According to r2SCAN+U, Sr3MgCoO6 (space group R-3c) has a calculated Eg^dir of 2.09 eV.
At the HSE06 level, orthorhombic Ag5SbSe4 (space group Cmc21) shows a calculated Eg^dir of 0.96 eV and a calculated fundamental gap including spin–orbit effects of 0.96 eV.
At the HSE06 level, cubic Y3Au3Sb4 (space group I-43d) shows a calculated Eg^dir of 1.13 eV.
According to HSE06, hexagonal NaF (space group P63/mmc) has a calculated Eg^dir of 8.35 eV and a crystallographic density Dx of 2.79 g/cc. In the lab, NaF (NaCl structure, Fm-3m) shows a band gap of 11.6 eV. In the lab, NaF (villiaumite, Fm-3m) shows a density of 2.8021 g/cm³ (X-ray).
According to HSE06, trigonal Cs3Na(CN)2 (space group P-3m1) has a calculated Eg^dir of 0.74 eV.
At the HSE06 level, rhombohedral InPaF6 (space group R-3) shows a calculated Eg^dir of 3.46 eV.
At the r2SCAN+U level, FePt3O6 (space group Cmmm) shows a calculated Eg^dir of 0.51 eV.
At the HSE06 level, ZnIn2S4 (space group Cmc21) shows a calculated Eg^dir of 2.60 eV. When ZnIn2S4 (hexagonal, P63mc) is measured, the band gap is 2.5 eV (powder, 300 K, UV-Vis diffuse reflectance).